Calculated properties

According to PBEsol, NbTiO4 (space group #65) has a density of states within about 0.2 eV of the Fermi energy of 0.572 states/eV per atom.

At the PET-OMAD-S+D3(BJ) (machine-learned potential) level, GeSi3O8 (space group P3) (at 6 GPa) shows a volume per atom of 14.1 Å3/atom.

According to PBE, MoAlC2 (space group #166) (under 9 GPa) has a volume per atom of 9.6 Å3/atom.

According to PBEsol, In7NP3As3 (space group Imm2) (-0.75% biaxial strain in the (001) plane) has a longest As bond length in the first coordination shell of 2.602 Å and a perpendicular strain ε⊥ along the (001) normal of 0.904 %.

According to revPBE+D3(BJ), AlB3N4 (space group #44) (under 1.5 GPa) (remark: doubtful) has a hole effective mass (harmonic mean over directions) of 1.139 m_e.

At the PET-OMat-S (machine-learned potential) level, NiCd3S4 (space group #38) shows a G_VRH of 16.27 GPa, a VRH-averaged elastic modulus E of 44.33 GPa, a ν_VRH of 0.362, a longitudinal sound speed in the polycrystalline material of 4.036 km/s, a transverse sound velocity vt of the polycrystalline aggregate of 1.877 km/s and a Debye temperature from elastic constants of 219.5 K.

According to PBE, MoZrTi2Si4 (space group #6) (+1.2% strain applied along the [100] axis) has a volume per atom of 15.5 Å3/atom.

At the PET-MAD-S 1.6 (machine-learned potential) level, ZnMgGeSb2 (space group #187) shows a volume per atom of 26.5 Å3/atom.

In the lab, Sn (Fd-3m) shows a volume of 34.19 Å³/atom (diffraction). According to AM05, gray tin (tin) has a volume per atom of 35.3 Å3/atom.

According to PBEsol, Zr2LaNaO6 (space group #123) has a computed lowest direct bandgap of 3.258 eV.

At the PBE level, wurtzite GaN (space group P63mc) (+1.5% biaxial strain in the (11-20) plane) shows a lowest optical phonon frequency at Γ (imaginary shown as negative) of 135.2 1/cm.

According to PET-MAD-S 1.6 (machine-learned potential), scheelite-type hafnium germanate has a G_VRH of 103.3 GPa, a VRH-averaged elastic modulus E of 270.5 GPa, an elastic stiffness constant C11 of 440.3 GPa, an elastic stiffness constant C12 of 181.2 GPa, an elastic stiffness constant C13 of 142.7 GPa and an elastic stiffness constant C33 of 342.6 GPa.